Compound  Space group  Case  Method  Remark  Result  experimental value
tetragonal perovskite BaO3Ti  -  +1% uniaxial strain along [100]  rigid-ion Morse (force field)  doubtful; without LO-TO splitting  highest zone-center phonon 644 cm⁻¹  unstrained BaO3Ti (P4mm): highest zone-centre phonon 515 cm⁻¹ (single crystal, Raman)
Ge4Se3S  P-1  -  rev-vdW-DF2  -  density 5.079 g/cm³; mean distance to the nearest neighbour 2.528 Å; lattice constant a 5.828 Å; lattice constant b 5.830 Å; lattice constant c 10.87 Å  -
MnP-type NiSi  Pnma  -  LDA  -  volume 11.5 Å³ per atom  volume 12.10 Å³/atom (diffraction)
ordered Zn0.5Cd0.5Ga2O4  F-43m  -4.5% biaxial strain in the (001) plane  PBEsol  -  energy relative to the unstrained cell 27.64 meV/atom; mean in-plane stress, positive in tension -9.066 GPa  -